Calculations on A15 Cr3Si with PET-OMat-S (machine-learned potential) yield a volume of 11.5 Å³/atom. Experiment gives it a volume of 11.81 Å³/atom (diffraction).